## chalcopyrite AgGaTe$_2$, under uniaxial strain of -2.25% in the [110] direction
DFT-HSE06 results
cell volume per atom: 30.6 Å³ per atom
expt.: unstrained AgGaTe2 (I-42d): volume 29.51 Å³/atom (diffraction)

## InGa$_2$AlAs$_4$ in No. 25, (001) plane strained biaxially by -1.6%
DFT-r2SCAN results
cell volume per atom: 23.7 Å³ per atom